CdI2-type vanadium(II) chloride (space group P-3m1); optB86b-vdW; mean atomic volume: 20.4 Å³/atom
Dy4GaSbS9 (space group Aea2); BLYP; mean atomic volume: 23.9 Å³/atom [expt.: volume = 21.73 Å³/atom (293 K, diffraction)]
eta-AuSn4 (space group Ccce); PBE; mean atomic volume: 26.4 Å³/atom [expt.: AuSn4 (Aea2): volume = 24.84 Å³/atom (diffraction)]
molybdenum pentafluoride (space group C2/m); PBE (remark: it relaxed far from the starting structure); mean atomic volume: 19.9 Å³/atom [expt.: volume = 14.65 Å³/atom (diffraction)]
NiAs-type PtSn; SCAN; mean atomic volume: 19.8 Å³/atom [expt.: volume = 19.91 Å³/atom (diffraction)]
GdScS3 (space group Pnma); r2SCAN+D4; mean atomic volume: 21.3 Å³/atom [expt.: volume = 21.24 Å³/atom (diffraction)]
vacancy-ordered double perovskite cesium tellurium bromide; r2SCAN-L; mean atomic volume: 37.1 Å³/atom [expt.: volume = 35.85 Å³/atom (diffraction)]
CaCl2-type calcium bromide; r2SCAN; mean atomic volume: 33.0 Å³/atom [expt.: volume = 32.74 Å³/atom (diffraction)]
Ag7AsS6 (space group P213); HSE06; mean atomic volume: 20.7 Å³/atom [expt.: volume = 20.52 Å³/atom (diffraction)]
RbCoF3 (space group Pm-3m); BLYP; mean atomic volume: 15.0 Å³/atom
full-Heusler Co2MnGe; PBE+D3; mean atomic volume: 11.4 Å³/atom
tetragonal BaC2 (space group I4/mmm); vdW-DF3-opt2; mean atomic volume: 22.4 Å³/atom
Sr3Cr2O8 (space group R-3m); r2SCAN+U; mean atomic volume: 13.8 Å³/atom [expt.: volume = 13.89 Å³/atom (diffraction)]
B1 yttrium nitride; PBE; mean atomic volume: 14.8 Å³/atom [expt.: volume = 14.50 Å³/atom (diffraction)]
FeCr2O4 (space group Fd-3m); r2SCAN; mean atomic volume: 10.4 Å³/atom [expt.: volume = 10.50 Å³/atom (diffraction)]
gold monoselenide (space group C2/m); vdW-DF2; mean atomic volume: 28.3 Å³/atom [expt.: volume = 23.02 Å³/atom (diffraction)]
osmium tetroxide (space group C2/c); HSE06; mean atomic volume: 20.5 Å³/atom [expt.: OsO4 (C2): volume = 16.43 Å³/atom (diffraction)]
Pb2V2O5(SeO3)2 (space group P-1); optB86b-vdW; mean atomic volume: 14.0 Å³/atom [expt.: volume = 14.04 Å³/atom (293 K, diffraction)]
RuGa2 (space group Fddd); HSE06; mean atomic volume: 13.9 Å³/atom
CoP2 (space group P21/c); rev-vdW-DF2; mean atomic volume: 13.0 Å³/atom
yttrium barium copper oxide (space group Pmmm); LDA; mean atomic volume: 12.5 Å³/atom [expt.: volume = 13.30 Å³/atom (diffraction)]
monoclinic gallium(III) selenide; HSEsol; mean atomic volume: 24.3 Å³/atom [expt.: volume = 24.56 Å³/atom (diffraction)]
LaRh (space group Cmcm); MACE-MPA-0 (a learned potential that was trained on PBE), at its own relaxed structure and not DFT's; mean atomic volume: 24.0 Å³/atom
zinc-blende InP (space group F-43m); LDA; mean atomic volume: 24.7 Å³/atom [expt.: volume = 25.41 Å³/atom (diffraction)]